Simulation summary

ordered YCI0.5Br0.5 [No. 8], two-dimensional structure, 1 layer by PBE+D3(BJ) → mean distance to the nearest neighbour 2.211 Å, height between the outermost atoms 6.822 Å, lattice constant a 3.813 Å, lattice constant b 7.062 Å
MoW2GeSi5 [No. 8], (0 1 0) surface, 6.8 Å film by GGA-PBEsol → surface energy 2.40 J/m²
InGa3C3 [P-6m2], (11-20) surface, 5.2 Å film by GGA-PBEsol → work function 4.37 eV
SiSe2 [No. 122], (1 1 0) surface, 8.0 Å film by PET-OMat-S (machine-learned potential) → surface energy 0.44 J/m²
PdSe2 [No. 205], point defect Cu(Pd), 1 in 8 by vdW-DF-cx (remark: doubtful: it includes the strain energy of another functional's geometry) → substitution energy 0.43 eV
Al2Hf6CN [No. 12], point defect V(Al)[0], 30-atom cell by GGA-PBEsol → density of states within about 0.4 eV of the Fermi level 0.602 states/eV per atom
In3GaTe2Se2 [C2] by GGA-PBEsol (remark: without LO-TO splitting) → top optical phonon 238 cm⁻¹
CdYRbN2 [No. 16] by GGA-PBE (remark: doubtful: it includes the strain energy of another functional's geometry) → energy of formation -0.20 eV per atom
InP, (110) film, about 8 Å thick, with N for the outermost P by PBE+D4 → ionization potential 4.79 eV
Mo2N [No. 194] by GGA-PBE → volume 12.2 Å³ per atom [lab value: Mo2N (I41/amd): volume 11.76 Å³/atom (diffraction)]
In3Ag2Au3Pd4 [No. 44] by GGA-PBE → lattice constant a 4.197 Å, lattice constant b 12.47 Å, lattice constant c 8.120 Å, density 12.33 g/cm³, mean distance to the nearest neighbour 2.869 Å, shortest distance between two atoms 2.824 Å
A15 Nb3Ga [Pm-3n], W substituting for Nb, 1 in 24 by GGA-PBE → lattice constant a 5.168 Å, mean distance from the doped site to its 14 nearest neighbours 2.980 Å, change in volume per atom -0.456 %
NiPdGeSi [No. 31], (1 0 0) surface, 3.4 Å film by GGA-PBEsol → work function 4.74 eV
ordered Ga0.25Al0.75As0.25Sb0.75 [No. 160] by PET-OMat-S (machine-learned potential) → shear modulus (Hill average) 29.95 GPa, Young's modulus (Hill average) 75.20 GPa, elastic constant C11 95.34 GPa, elastic constant C12 31.19 GPa, elastic constant C13 25.69 GPa, elastic constant C33 105.5 GPa
ThGeO4 [I41/amd] by MACE-MPA-0 (machine-learned potential) → bulk modulus 149 GPa [lab value: bulk modulus 166 GPa (zircon, powder, 298 K, 3rd order Birch-Murnaghan fit, high-pressure X-ray diffraction)]
D03-ordered AlFe3, point defect Zn(Al), 1 in 8 by GGA-PBE → density of states within about 0.4 eV of the Fermi level 0.974 states/eV per atom, spin polarisation near the Fermi level -25.62 %, net spin moment of the cell 46.08 μB, largest spin moment on one atom 2.268 μB
stishovite (SiO2) [No. 136], point defect V(Si)[0], 24-atom cell, Si-rich by GGA-PBEsol → defect formation energy 14.25 eV
WTa2 [Fmmm], (010) surface, 11.5 Å film by GGA-PBEsol → density of states within about 0.2 eV of the Fermi level 0.993 states/eV per atom
LiC6 [P6/mmm], (10-10) surface, 11.2 Å film by GGA-PBEsol → mean distance to the nearest neighbour 1.511 Å, distance between the film's outermost nuclei 9.829 Å, shortest distance between two atoms 1.294 Å
Al5NiCo4 [No. 83], point defect V(Al)[0] (8-fold site), 30-atom cell by GGA-PBE → density of states within about 0.4 eV of the Fermi level 0.507 states/eV per atom, spin polarisation near the Fermi level 0.56 %, net spin moment of the cell 0.106 μB, largest spin moment on one atom 0.026 μB
TiTaO4 [Cmmm], Sb substituting for Ta, under -1% of biaxial strain in the (100) plane ({110} on the underlying tetragonal axes), 1 in 4 by WC (remark: doubtful: it includes the strain energy of another functional's geometry) → substitution energy 5.04 eV
Zn2MgO3 [No. 156], point defect Zn(Mg)[0] (site 2 of 2), 36-atom cell by GGA-PBE → mean outward shift of the defect site's first shell of neighbours 0.023 Å, largest shift of a host atom 0.050 Å
IrCoSi4 [P4/mmm], (101) surface, 12.8 Å film by GGA-PBE → density of states within about 0.2 eV of the Fermi level 0.347 states/eV per atom
ordered W0.8Mo0.2N [No. 38], point defect Zr(W) (site 3 of 4), 25% Zr by GGA-PBEsol → density of states within about 0.4 eV of the Fermi level 0.405 states/eV per atom
hcp La, (10-10) surface, 12.7 Å film by DFT-LDA (remark: doubtful: it includes the strain energy of another functional's geometry) → surface energy 0.90 J/m²
Ti2PtNiSi2 [Pmn21], (100) surface, 7.4 Å film by GGA-PBEsol → work function 4.60 eV
L10 NiCu, (1 1 0) surface, 12.2 Å film by GGA-PBEsol → work function 5.02 eV
ordered ScGa0.5Al0.5O3 [No. 146], point defect Zr(Sc) (site 2 of 2), 1 in 8 by BLYP → net spin moment of the cell 0.972 μB, largest spin moment on one atom 0.134 μB
Si [No. 12] by Tersoff (force field) → volume 21.0 Å³ per atom [lab value: Si (Fd-3m): volume 20.02 Å³/atom (300 K, diffraction)]
YLa [No. 187], (11-20) surface, 10.7 Å film by vdW-DF-C09 → density of states within about 0.2 eV of the Fermi level 1.548 states/eV per atom
P [No. 64], point defect V(P)[0], 24-atom cell by DFT-LDA → density of states within about 0.4 eV of the Fermi level 0.158 states/eV per atom
Nb3S3Te2Se, sheet by DFT-LDA (remark: doubtful: the cell and its end members may not have kept one structure) → energy of mixing from NbSSe and NbSTe as such sheets -4.940 meV/atom